DFT results

trirutile Li2GeF6, (001)-oriented surface, 8.8 Å film | N12 | electron affinity χ: 2.06 eV
ZrSnS3Se (Cm), 2D sheet, 2 layers | rVV10 (remark: doubtful: the smearing may have much effect on the result) | electron affinity χ: 6.29 eV
Mg2PbS3, (11-20) slab, about 8 Å thick (on the ordered crystal's own axes), with Hg for the outermost Pb | optB86b-vdW | electron affinity χ: 5.00 eV
PtSnSe (Pca2_1), (100)-oriented surface, 6.3 Å film | optB88-vdW | electron affinity χ: 4.51 eV
Zr2N2Se (P6_3/mmc), (10-11)-oriented surface, 9.2 Å film | r2SCAN+rVV10 | electron affinity χ: 4.52 eV
In2SSeTe (Cm), 2D sheet, 1 layer | HSE06+D3(BJ) (remark: doubtful) | electron affinity χ: 4.91 eV
epsilon-InSe, 2D sheet, 1 layer | PBEsol+D3 | electron affinity χ: 4.43 eV; vs observed: InSe (layered, R3m): electron affinity = 4.45 eV (few layers)
AsP (P2/m), 2D sheet, 2 layers | HSE06+D3(BJ) (remark: doubtful: this k-mesh is coarse for a metal) | electron affinity χ: 4.08 eV
BaAlSnH (P3m1), (11-20)-oriented surface, 11.4 Å film | DFT (PBEsol) | electron affinity χ: 3.57 eV
NbS2Br2, Te substituting for Br (TeBr) in a sheet, 1 in 12 | hybrid DFT (HSE06) (remark: doubtful) | electron affinity χ: 4.82 eV
CsNaPtAs2 (Cmcm), (100)-oriented surface, 13.6 Å film | DFT (PBEsol) | electron affinity χ: 2.44 eV
Ge2SnF8 (C2/m), 2D sheet, 3 layers | r2SCAN+rVV10 | electron affinity χ: 3.42 eV
Ca2AgAuAs2 (P-6m2), (11-20)-oriented surface, 6.6 Å film | HSE12s (remark: doubtful: this k-mesh is coarse for a metal) | electron affinity χ: 4.05 eV
K2MgH4 (I4/mmm), (001) surface, 20.1 Å film | PBEsol+D3 | electron affinity χ: 0.70 eV
NiRe2O8 (P-3m1), 2D sheet, 1 layer | vdW-DF2 | electron affinity χ: 5.98 eV
Ag2HgGeS3Te (Cm), (010) surface, 8.0 Å film | DFT (r2SCAN) | electron affinity χ: 4.28 eV
SrPb2Te3 (P-3m1), (11-20)-oriented surface, 11.5 Å film | DFT (r2SCAN) | electron affinity χ: 3.38 eV
Ga2TeSe (C2/m), sheet, 2 layers | HSE06+D3(BJ) | electron affinity χ: 3.74 eV
theta-Al2O3 (C2/m), (001)-oriented surface, 10.9 Å film | DFT (LDA) | electron affinity χ: 3.94 eV; vs observed: Al2O3 (phase not stated): electron affinity = 1.35 eV
ScAlO3, (010) slab, about 8 Å thick (on the ordered crystal's own axes), with Ga for the outermost Sc | DFT (LDA) | electron affinity χ: 3.90 eV
SnGeO4 (Pmmm), (001)-oriented surface, 9.8 Å film | PBEsol+D3(BJ) | electron affinity χ: 5.68 eV
MoSSe (Pmma), sheet, 1 layer | HSE06+D3 | electron affinity χ: 3.87 eV
Li2O (P4_2/mnm), (101)-oriented surface, 10.0 Å film | EV93 | electron affinity χ: 1.15 eV
SrHN (Pnma), (110) surface, 10.4 Å film | HSEsol | electron affinity χ: 1.23 eV
BaMnP2S8 (P-3), (10-10)-oriented surface, 10.0 Å film | HSEsol | electron affinity χ: 5.15 eV
Bi2OS2 (C2/m), 2D sheet, 2 layers | r2SCAN+rVV10 | electron affinity χ: 3.46 eV
IrSbAs (P2_1/c), (100)-oriented surface, 11.6 Å film | HSEsol | electron affinity χ: 4.82 eV
WMoS2Se2, sheet | HSE12s (remark: doubtful) | electron affinity χ: 3.58 eV
CsYMnBr6 (P312), (11-20)-oriented surface, 7.0 Å film | DFT (LDA) | electron affinity χ: 4.25 eV
CsK4H5 (C2/m), (010)-oriented surface, 8.1 Å film | HSEsol | electron affinity χ: 0.71 eV
HfGeSe (P4/nmm), (100)-oriented surface, 7.4 Å film | DFT (r2SCAN) | electron affinity χ: 4.50 eV
MnSe2O5 (C2/c), (001) surface, 10.2 Å film | r2SCAN+rVV10 | electron affinity χ: 2.99 eV